Calculated properties

Crystal  Symmetry  Functional  Result  measured
I3PbTl  R-3  r²SCAN  volume 47 Å³/atom  I3PbTl (Cmcm): volume = 40.81 Å³/atom (diffraction)
ScSi6Y2  P6/mmm  TM  formation energy -0.6 eV/atom  -
MgZn2Hg2Te5  Imm2  r2SCAN50  theoretical band gap 3.6 eV  -
AlGa3P3Sb  P3m1  HSE  theoretical band gap 0.5 eV  -